crystal & symmetry & case & method & remark & result & measured \\
\hline
tetragonal CuRu$_2$Sc$_3$(110) & P4/mmm, #123 & 6.8 Å film & r2SCAN+rVV10 & doubtful & D(E) averaged from about 0.2 eV below to about 0.2 eV above E$_F$ 0.836 states/eV per atom & - \\
Cu3AsS4 & I-42m & Mg substituting for Cu (site 1 of 2), 1 in 15 & DFT (LDA) & - & D(E) averaged from about 0.4 eV below to about 0.4 eV above E$_F$ 0.276 states/eV per atom & - \\
monoclinic Tl$_3$Na$_2$Br$_5$ & C2/m, #12 & - & DFT-HSE06 & - & calculated E$_g$ (direct) 3.696 eV & - \\
rhombohedral Eu$_2$PI(11$\bar{2}$0) & R$\bar{3}$m, #166 & 6.4 Å film & DFT-r2SCAN & - & D(E) averaged from about 0.2 eV below to about 0.2 eV above E$_F$ 1.074 states/eV per atom; spin polarization near the Fermi level 100 %; largest single-site spin moment (m$_{max}$) 6.922 Bohr magnetons & - \\
monoclinic ordered W$_{0.5}$Mo$_{0.5}$SeTe & Cm, #8 & - & r2SCAN-L & - & hole effective mass (harmonic mean over directions) 1.620 m_e & - \\
Y5ScCu4 & P4/mmm & - & DFT-PBEsol & - & lowest zone-center optical phonon frequency (negative if imaginary) 44.38 cm^-1 & - \\
AuCuIn & I4/mmm & - & r2SCAN+SOC & - & D(E) averaged from about 0.2 eV below to about 0.2 eV above E$_F$ 0.311 states/eV per atom & - \\
YZnIn2 & P4/mmm & neutral In vacancy, 32-atom cell & HSE12 & - & D(E) averaged from about 0.4 eV below to about 0.4 eV above E$_F$ 0.347 states/eV per atom & - \\
trigonal VNbP & P31m, #157 & manganese on the vanadium site (Mn$_{\mathrm{V}}$), 1 in 9 & DFT (LDA) & - & D(E) averaged from about 0.4 eV below to about 0.4 eV above E$_F$ 0.620 states/eV per atom & - \\
orthorhombic ordered YbNi$_2$As$_{0.5}$P$_{1.5}$ & Amm2, #38 & - & HISS & - & calculated band-gap energy 0.00 eV & - \\
tetragonal TlCs$_2$Cl$_5$ & I4mm, #107 & - & DFT-HSE06 & - & volume per atom 38.6 Å³ per atom & TlCs2Cl5 (Pnma): volume 32.49 Å³/atom (diffraction) \\
V$_2$Te$_3$ & - & bismuth on the tellurium site (Bi$_{\mathrm{Te}}$) (site 1 of 3) in a sheet, 16.7% Bi & optB88-vdW & doubtful & work function 4.61 eV & - \\
rhombohedral ordered CdAl$_{0.25}$Ga$_{0.75}$AsS & R3m, #160 & - & DFT-PBEsol & - & Debye temperature from elastic constants 282.9 K & - \\
tetragonal MoLaN$_2$ & P4/mmm, #123 & - & HISS & - & D(E) averaged from about 0.4 eV below to about 0.4 eV above E$_F$ 0.248 states/eV per atom & - \\
cubic Hf$_3$N$_4$ & - & iridium on the hafnium site (IrHf), 1 in 12 & mBEEF & - & total spin magnetic moment of the cell 1 Bohr magnetons; largest single-site spin moment (m$_{max}$) 0.467 Bohr magnetons & - \\
Co5Ni & P-62m & (10-10) surface, 3.7 Å film & DFT-r2SCAN & - & net magnetic moment μ 1.78 μB/atom & - \\
triclinic BiIrSrBaO$_6$ & P1, #1 & - & HSEsol & doubtful & alloy formation enthalpy from the P$\bar{1}$ parent compounds Ba$_2$IrBiO$_6$ and Sr$_2$IrBiO$_6$ 9.253 meV atom⁻¹ & - \\
Hf2Ta2Se7Te & Pm & Cl substituting for Se (site 5 of 7), 1 in 14 & HSE06+D3(BJ) & - & substitutional energy -0.38 eV & - \\
orthorhombic Y$_3$GeC(100) & Cmcm, #63 & 7.4 Å film & mBEEF & doubtful: the cells may differ in a second way, such as a distortion that only some of them made, so their differences needn't come from the stated change & work function 2.73 eV & - \\
triclinic ordered Cd$_{0.5}$Zn$_{0.5}$Se$_{0.5}$Te$_{0.5}$ & P1, #1 & neutral vacant zinc site (VZn) (site 2 of 4), 32-atom cell, from the pure elements & DFT-r2SCAN & - & formation energy E$_f$ 3.11 eV & - \\
orthorhombic Zn$_2$MnN$_3$(100) & Cmc2$_1$, #36 & 9.4 Å film & DFT-HSE06 & not the ground state & largest single-site spin moment (m$_{max}$) 1.890 Bohr magnetons & - \\
Al2NP & Cm & (010) surface, 3.5 Å film & r2SCAN+D4 & - & VBM depth below vacuum 6.18 eV & - \\
Bi$_5$SbS$_3$Te$_6$ & - & neutral vacant sulfur site (VS) (site 2 of 3) in a sheet, 30-atom cell & DFT-HSE06 & doubtful: the cells may differ in a second way, such as a distortion that only some of them made, so their differences needn't come from the stated change & calculated largest energy gap near the Fermi level 1.208 eV; calculated HOMO-LUMO energy gap ΔE$_{HL}$ 1.208 eV & - \\
tetragonal PtMo$_2$Ti$_3$(110) & P4/mmm, #123 & 4.4 Å film & BEEF-vdW & - & D(E) averaged from about 0.2 eV below to about 0.2 eV above E$_F$ 1.542 states/eV per atom & - \\